DFT results

Compound  Symmetry  Method  Remark  ω_max(Γ) [cm⁻¹]  experiment
HfPdCuSi2  I-4m2  DFT-HSE06  without LO-TO splitting  545  -
ZrTiGe2Si2  C2/m  PET-OMAD-S (machine-learned potential)  without LO-TO splitting  287  -
pyrite-type RuS2  Pa-3  DFT-PBEsol  without LO-TO splitting  438  -
RuOF  P3m1  rVV10  without LO-TO splitting  502  -
chalcopyrite CuGaS2  I-42d  PET-MAD-S 1.6 (machine-learned potential)  without LO-TO splitting  347  highest zone-centre phonon 372 cm⁻¹ (chalcopyrite, Raman spectroscopy)
PtPd2Au  P4/mmm  DFT-PBEsol  without LO-TO splitting  207  -
Co3GeAl2  P4/mmm  DFT-PBEsol  without LO-TO splitting  373  -
Li2LaScTe4  P2/m  DFT-r2SCAN  without LO-TO splitting  244  -